1. K4AuCuP2 (C2/m): DFT-r2SCAN density 3.709 g/cm³, mean distance to the nearest neighbour 2.797 Å, lattice constant a 7.459 Å, lattice constant b 9.806 Å, lattice constant c 5.863 Å, β of the conventional cell 91.23 °
2. ordered Sc₄Se₁.₅S₁.₅ (No. 12): DFT-r2SCAN density 3.961 g/cm³, mean distance to the nearest neighbour 2.576 Å, lattice constant a 12.81 Å, lattice constant b 7.472 Å, lattice constant c 7.428 Å, β of the conventional cell 125.2 °
3. Mg₂PbPd₈Sn₃Y₂ (No. 8): DFT-r2SCAN density 9.270 g/cm³, mean distance to the nearest neighbour 2.759 Å, lattice constant a 15.78 Å, lattice constant b 4.670 Å, lattice constant c 8.098 Å, β of the conventional cell 99.85 °
4. AlAs₃In₃Sb (No. 38): DFT-r2SCAN density 5.207 g/cm³, mean distance to the nearest neighbour 2.576 Å, lattice constant a 4.342 Å, lattice constant b 8.638 Å, lattice constant c 12.21 Å, mean distance from Sb to its 4 nearest neighbours 2.727 Å
5. N₃OZr₆ (No. 146): DFT-r2SCAN density 6.955 g/cm³, mean distance to the nearest neighbour 2.261 Å, lattice constant a 5.651 Å, lattice constant c 15.68 Å, mean distance from O to its 6 nearest neighbours 2.309 Å, mean distance from N to its 6 nearest neighbours 2.279 Å
6. GaGe₂InTe₆ (No. 149): r2SCAN+D3(BJ) density 5.876 g/cm³, mean distance to the nearest neighbour 2.612 Å, lattice constant a 7.051 Å, lattice constant c 7.190 Å, mean distance from In to its 6 nearest neighbours 3.004 Å, mean distance from Ga to its 6 nearest neighbours 2.874 Å
7. Au₂Br₄K₅Rb (No. 5): DFT-HSE06 density 3.530 g/cm³, mean distance to the nearest neighbour 3.352 Å, lattice constant a 8.300 Å, lattice constant b 14.43 Å, lattice constant c 8.299 Å, β of the conventional cell 109.7 °
8. Ge₄La₄N₄Pd₃Pt (No. 121): DFT-PBEsol density 8.581 g/cm³, mean distance to the nearest neighbour 2.145 Å, lattice constant a 5.571 Å, lattice constant c 17.66 Å, mean distance from Pd to its 8 nearest neighbours 2.625 Å, mean distance from Pt to its 8 nearest neighbours 2.630 Å
9. BrCClN₂Pb₂ (No. 8): DFT-r2SCAN density 5.981 g/cm³, mean distance to the nearest neighbour 2.103 Å, lattice constant a 9.789 Å, lattice constant b 4.182 Å, lattice constant c 7.791 Å, β of the conventional cell 97.29 °
10. Au₁₂InSb₃ (No. 42): DFT-PBEsol density 15.87 g/cm³, mean distance to the nearest neighbour 2.910 Å, mean distance from In to its 12 nearest neighbours 2.950 Å, mean distance from Sb to its 12 nearest neighbours 2.990 Å
11. Ta2CrS6 (P-31m): r2SCAN+D3(BJ) density 5.795 g/cm³, mean distance to the nearest neighbour 2.414 Å, lattice constant a 5.852 Å, lattice constant c 5.857 Å, mean distance from Ta to its 6 nearest neighbours 2.450 Å, mean distance from Cr to its 6 nearest neighbours 2.403 Å
12. Ag₅I₆Li (No. 157): DFT-PBEsol density 5.448 g/cm³, mean distance to the nearest neighbour 2.772 Å, lattice constant a 7.870 Å, lattice constant c 7.431 Å, mean distance from Ag to its 4 nearest neighbours 2.792 Å, mean distance from Li to its 4 nearest neighbours 2.746 Å
13. Co₂Fe₆Ni₆PdPt (No. 42): DFT-r2SCAN density 9.777 g/cm³, mean distance to the nearest neighbour 2.493 Å, lattice constant a 7.030 Å, lattice constant b 7.305 Å, lattice constant c 14.64 Å, mean distance from Pt to its 12 nearest neighbours 2.581 Å
14. CoGe₂NiTiZr (No. 6): DFT-r2SCAN density 7.633 g/cm³, mean distance to the nearest neighbour 2.469 Å, lattice constant a 6.407 Å, lattice constant b 3.813 Å, lattice constant c 7.160 Å, β of the conventional cell 90.07 °
15. Cd₂Pb₂S₇Sn₄Te (No. 8): DFT-PBEsol density 6.165 g/cm³, mean distance to the nearest neighbour 2.721 Å, lattice constant a 14.45 Å, lattice constant b 8.138 Å, lattice constant c 8.110 Å, β of the conventional cell 124.1 °
16. Ag₆P₂S₇Te (No. 6): DFT-r2SCAN density 4.965 g/cm³, mean distance to the nearest neighbour 2.261 Å, lattice constant a 6.499 Å, lattice constant b 7.668 Å, lattice constant c 7.123 Å, β of the conventional cell 90.80 °
17. Al₄GaInSe₆ (No. 8): HSE06+D3 density 4.074 g/cm³, mean distance to the nearest neighbour 2.443 Å, lattice constant a 19.67 Å, lattice constant b 3.782 Å, lattice constant c 8.679 Å, β of the conventional cell 104.7 °
18. Hg₂Nb₃ (No. 139): DFT-r2SCAN density 11.76 g/cm³, mean distance to the nearest neighbour 2.886 Å, mean distance from Hg to its 14 nearest neighbours 3.179 Å
19. CdBi2S4 (C2/m): DFT-r2SCAN density 6.213 g/cm³, mean distance to the nearest neighbour 2.631 Å, lattice constant a 13.15 Å, lattice constant b 3.994 Å, lattice constant c 14.91 Å, β of the conventional cell 115.9 ° [experimental value: a = 13.12, b = 3.986, c = 14.623 Å (single crystal, 296.2 K, single-crystal X-ray diffraction, on the paper's own axes)]
20. Co₄Ni₄TiZn₄Zr₃ (No. 121): DFT-r2SCAN density 8.261 g/cm³, mean distance to the nearest neighbour 2.535 Å, lattice constant a 5.734 Å, lattice constant c 12.88 Å, mean distance from Ti to its 12 nearest neighbours 2.612 Å, mean distance from Zr to its 12 nearest neighbours 2.707 Å
21. Ag₆Au₃Ni₂Rh (No. 65): DFT-r2SCAN density 12.69 g/cm³, mean distance to the nearest neighbour 2.728 Å, lattice constant a 3.955 Å, lattice constant b 11.93 Å, lattice constant c 8.087 Å, mean distance from Ni to its 12 nearest neighbours 2.760 Å
22. Al₃InMo₂Sc (No. 42): DFT-r2SCAN density 5.920 g/cm³, mean distance to the nearest neighbour 2.687 Å, lattice constant a 5.364 Å, lattice constant b 9.659 Å, lattice constant c 9.369 Å, mean distance from Al to its 9 nearest neighbours 2.768 Å
23. Ba₃In₈La₂Sr₃ (No. 139): DFT-r2SCAN density 5.583 g/cm³, mean distance to the nearest neighbour 3.517 Å, lattice constant a 5.798 Å, lattice constant c 33.11 Å, mean distance from Sr to its 8 nearest neighbours 3.612 Å, mean distance from Ba to its 8 nearest neighbours 3.612 Å
24. BrCaClH₄O₂ (No. 8): DFT-PBEsol density 2.030 g/cm³, mean distance to the nearest neighbour 1.407 Å, lattice constant a 9.173 Å, lattice constant b 8.911 Å, lattice constant c 4.138 Å, β of the conventional cell 112.2 °
25. Cr₃Mn₂RuV₂ (No. 47): DFT-PBEsol (remark: doubtful) density 8.234 g/cm³, mean distance to the nearest neighbour 2.449 Å, lattice constant a 2.871 Å, lattice constant b 4.087 Å, lattice constant c 8.055 Å, mean distance from V to its 8 nearest neighbours 2.486 Å
26. AlAs₄Ga₅NP (No. 8): DFT-r2SCAN density 4.948 g/cm³, mean distance to the nearest neighbour 2.270 Å, lattice constant a 16.63 Å, lattice constant b 3.858 Å, lattice constant c 7.741 Å, β of the conventional cell 103.3 °
27. Co₃GeSi (No. 8): DFT-r2SCAN density 7.764 g/cm³, mean distance to the nearest neighbour 2.287 Å, mean distance from Si to its 8 nearest neighbours 2.332 Å, mean distance from Ge to its 8 nearest neighbours 2.352 Å
28. Li₂Na₂Nb₃TaTe₈ (No. 8): DFT-r2SCAN density 6.634 g/cm³, mean distance to the nearest neighbour 2.865 Å, lattice constant a 31.49 Å, lattice constant b 3.802 Å, lattice constant c 6.586 Å, β of the conventional cell 102.1 °
29. AgCaO₂ (No. 12): DFT-r2SCAN density 5.561 g/cm³, mean distance to the nearest neighbour 2.163 Å, lattice constant a 6.832 Å, lattice constant b 9.229 Å, lattice constant c 3.409 Å, β of the conventional cell 91.35 °
30. Ta3NbO6 (P-1): DFT-HSE06 density 8.960 g/cm³, mean distance to the nearest neighbour 2.016 Å, lattice constant a 6.695 Å, lattice constant b 6.707 Å, lattice constant c 6.716 Å, mean distance from Nb to its 5 nearest neighbours 2.181 Å
31. HfSe₄ (No. 124): DFT-r2SCAN density 6.607 g/cm³, mean distance to the nearest neighbour 2.530 Å, lattice constant a 5.994 Å, lattice constant c 6.916 Å, mean distance from Se to its 3 nearest neighbours 2.669 Å
32. Mg₅S₆Sr (No. 12): DFT-HSE06 density 2.904 g/cm³, mean distance to the nearest neighbour 2.559 Å, lattice constant a 6.552 Å, lattice constant b 11.37 Å, lattice constant c 6.538 Å, β of the conventional cell 109.5 °